DFT results

crystal	symmetry	case	observed	method	remark	result
monoclinic Cu1 O3 Se1	P21/m, no. 11	constrained to the AgSeO3 lattice	Cu1 O3 Se1 (P21/c): ordered moment = 0.73 μB (for Cu, the larger of two copper sites' moments, at 1.5 K, by neutron diffraction, on a powder and a single crystal)	DFT (r2SCAN)	-	density of states within about 0.4 eV of the Fermi energy 0.188 states/eV per atom; spin polarisation in the vicinity of the Fermi level -53.02 %; maximum local spin moment 0.606 μB
trigonal Fe1 S6 Sc5	P-31m, no. 162	-	-	DFT (PBEsol)	not the ground state	density of states within about 0.4 eV of the Fermi energy 0.565 states/eV per atom; spin polarisation in the vicinity of the Fermi level -27.21 %; G_Hill 59.62 GPa; Hill-averaged Young's modulus 150.4 GPa; elastic constant C11 154.8 GPa; elastic constant C12 55.92 GPa
hexagonal B2 Mn1	P63/mmc, no. 194	-	B2 Mn1 (P6/mmm): ordered moment = 2.6 μB (powder, for Mn, neutron diffraction)	DFT (r2SCAN)	-	density of states within about 0.4 eV of the Fermi energy 0.394 states/eV per atom; spin polarisation in the vicinity of the Fermi level 26.31 %; maximum local spin moment 1.999 μB
monoclinic Ag2 Ge3 La2 Mg2 Si1	C2, no. 5	-	-	HISS+SOC	-	density of states within about 0.4 eV of the Fermi energy 0.338 states/eV per atom; MgLaAgSi2–MgLaAgGe2 mixing energy (I-4m2 endmembers as reference) 1.461 meV atom⁻¹
AgIn2NiSb2	F222	-	-	DFT-LDA	-	density of states within about 0.4 eV of the Fermi energy 0.477 states/eV per atom
Sc3Rh3FeCo2Cd3	Imm2	-	-	DFT (r2SCAN)	doubtful: it relaxed to a cell whose proportions differ from the given one's by over 8%	density of states within about 0.4 eV of the Fermi energy 0.572 states/eV per atom; spin polarisation in the vicinity of the Fermi level -29.13 %; maximum local spin moment 3.150 μB; ScRhFeCd–ScRhCoCd mixing energy (F-43m endmembers as reference) -8.940 meV atom⁻¹
Ti2S3	Immm	-	-	hybrid DFT (HSE06)	-	density of states within about 0.4 eV of the Fermi energy 0.429 states/eV per atom
Cu4S3O	I-42m	-	-	hybrid DFT (HSE06)	-	density of states within about 0.4 eV of the Fermi energy 0.335 states/eV per atom; highest Γ-point phonon frequency of the simulation cell 396.8 cm-1; CuO–CuS mixing energy (P42/mmc endmembers as reference) 51.69 meV atom⁻¹
monoclinic Bi3 La3 Lu1 Sb3 Y2	Cm, no. 8	-	-	mBEEF	-	density of states within about 0.4 eV of the Fermi energy 0.138 states/eV per atom
LaTi2Rh2	Fmmm	-	-	TPSS	-	density of states within about 0.4 eV of the Fermi energy 0.915 states/eV per atom
Ge2Sn5Si	Cmm2	-	-	DFT (PBEsol)	-	density of states within about 0.4 eV of the Fermi energy 0.147 states/eV per atom; highest Γ-point phonon frequency of the simulation cell 334.8 cm-1; GeSi3–GeSn3 mixing energy (Cmme endmembers as reference) 42.15 meV atom⁻¹
triclinic S8 Sn1 Ti1 W1 Zr1	P-1, no. 2	-	-	DFT-LDA	-	density of states within about 0.4 eV of the Fermi energy 0.358 states/eV per atom
Pt3Ag	Cmmm	-	-	DFT (PBEsol)	-	density of states within about 0.4 eV of the Fermi energy 0.910 states/eV per atom; highest Γ-point phonon frequency of the simulation cell 222.6 cm-1
orthorhombic Ni2 Pd1 Sc9	Immm, no. 71	-	-	hybrid DFT (HSE06)	-	density of states within about 0.4 eV of the Fermi energy 0.761 states/eV per atom; highest Γ-point phonon frequency of the simulation cell 256.8 cm-1
monoclinic Bi2 In3	C2/m, no. 12	-	-	SG4	doubtful: it relaxed to a cell whose proportions differ from the given one's by over 8%	density of states within about 0.4 eV of the Fermi energy 0.419 states/eV per atom
Zr2Co	I4/mcm	-	-	WC	-	density of states within about 0.4 eV of the Fermi energy 1.132 states/eV per atom